Computed values

According to r²SCAN+rVV10, AlGe2O6Rb (P-31m, No. 162) has a shear modulus of 39 GPa and a Young's modulus E of 100 GPa.
At the HSEsol level, InLi5Te4 (I-4, No. 82) shows a computed lowest direct bandgap of 2.75 eV, a density ρ of 3.91 g/cc and an energy relative to competing phases of 78 meV/atom.
At the r²SCAN+rVV10 level, thorium ditelluride (ThTe2) (I41/amd, No. 141) shows an enthalpy of formation of -1.3 eV/atom.
At the DFT (PBE) level, Ag3Se2Tl (P-3m1, No. 164) shows a density ρ of 6.23 g/cc, an energy relative to competing phases of 8 meV/atom and an atomization energy per atom of 2.64 eV/atom.
At the DFT (r2SCAN) level, AsRhS (P213, No. 198) shows a volume per atom of 16 A^3/atom.
According to DFT (r2SCAN), BiCs2NdO5 (Imma, No. 74) (remark: the crystal is unstable) has an O2 release energy of -5.23 eV per molecule.
According to DFT (r2SCAN), FKO2Tc (P4/mmm, No. 123) has an enthalpy of formation of -2.0 eV/atom.
According to DFT (r2SCAN), cobalt monogermanide (CoGe) (Pnma, No. 62) has a computed energy gap of 0.2 eV. In the lab, CoGe (P213) shows a band gap of 0 eV (metallic, no gap).
At the hybrid DFT (HSE06) level, AsBaLiP6 (P-1, No. 2) shows a computed energy gap of 2.3 eV.
At the r²SCAN+rVV10 level, Br2ClPd (Immm, No. 71) shows an enthalpy of formation of -0.4 eV/atom.
At the r²SCAN+U level, F2Ni9O8 (R-3m, No. 166) shows a net magnetization of 0.0 μB/atom.
At the DFT (r2SCAN) level, NiAuPbSn (P3m1) shows a volume per atom of 21 A^3/atom.
According to r²SCAN+U, KFePdF6 (P42/mmc) has a volume per atom of 15 A^3/atom.
According to DFT (r2SCAN), Ir2NiOs2 (I4/mmm, No. 139) has a volume per atom of 13 A^3/atom.
At the hybrid DFT (HSE06) level, K3BaCu7S6 (C2/m) shows a computed lowest direct bandgap of 1.16 eV.
According to r²SCAN+rVV10, SbAs7 (Pm) has a volume per atom of 25 A^3/atom.
At the DFT (PBEsol) level, BiCrO5Si (C2/c, No. 15) shows a volume per atom of 12 A^3/atom.
At the DFT (r2SCAN) level, sodium antimony disulfide (NaSbS2) (C2/m, No. 12) shows a net magnetization of 0.0 μB/atom.
According to r²SCAN+U+rVV10, NaMnTiBr6 (P312) (remark: the magnetic order is undecided) has a maximum local magnetic moment of 4.55 μ_B, a saturation magnetisation μ_0M_s of 0.00 T and a magnetic energy difference ΔE = E_other − EFM (lowest-energy other order) of -0.2 meV per magnetic atom.
At the optB86b-vdW level, F4HgPb (Fddd, No. 70) shows a density ρ of 8.36 g/cc.
According to r²SCAN+U fit to orders, Fe2O5P (I41md, No. 109) (transition: Néel) has a mean-field T_N from exchange constants fitted to magnetic orderings of 878 K, a paramagnetic Curie temperature θp by total-energy mapping of magnetic orders of 505 K, a magnon bandwidth W from a fit to the energies of magnetic configurations of 217 meV and a magnon velocity from energy mapping of 10.2 km s⁻¹.
At the DFT (PBE) level, Bi2Br2Nb (I4/mmm, No. 139) shows a volume per atom of 40 A^3/atom.
According to DFT (PBEsol), CuF6FeLi (P42nm, No. 102) has an enthalpy of formation of -2.1 eV/atom.
According to DFT (r2SCAN), AsFe4GaTi2 (P4/mmm, No. 123) has a shear modulus of 140 GPa and a Young's modulus E of 348 GPa.
According to DFT (r2SCAN), NTeU (P4/nmm, No. 129) has a density ρ of 9.60 g/cc, an energy relative to competing phases of -54 meV/atom, an atomization energy per atom of 5.62 eV/atom and a N(EF) of 0.55 per eV per atom. Measurements on it find a density of 10.24 g/cm³ (PbFCl type, measured directly, not X-ray density, direct density measurement).
According to r²SCAN+U, MnO6RuSr2 (I4/m, No. 87) has a maximum local magnetic moment of 3.24 μ_B, a saturation magnetisation μ_0M_s of 0.00 T, an absolute DOS spin polarization at EF of 0.0 % and a magnetic energy difference ΔE = E_other − EFM (lowest-energy other order) of -108 meV per magnetic atom.
At the DFT (r2SCAN) level, thallium lead iodide (TlPbI3) (Cmcm, No. 63) shows a volume per atom of 42 A^3/atom. Measurements on it find a volume of 40.81 Å³/atom (diffraction).
At the DFT (r2SCAN) level, BaRh5 (P6/mmm, No. 191) shows a density ρ of 10.05 g/cc, an energy relative to competing phases of 111 meV/atom, an atomization energy per atom of 4.84 eV/atom and a N(EF) of 1.29 per eV per atom.
At the DFT (r2SCAN) level, BaF3Rb (R-3, No. 148) shows a density ρ of 3.89 g/cc, an energy relative to competing phases of 88 meV/atom and an atomization energy per atom of 4.65 eV/atom.
According to DFT (PBE), Fe3O4Br (Cc) has an enthalpy of formation of -1.1 eV/atom.
At the r²SCAN+rVV10 level, Cs3FeO3 (Amm2, No. 38) shows a density ρ of 4.92 g/cc and an atomization energy per atom of 3.78 eV/atom.
At the hybrid DFT (HSE06) level, AcClS (P4/nmm, No. 129) shows a computed lowest direct bandgap of 4.44 eV.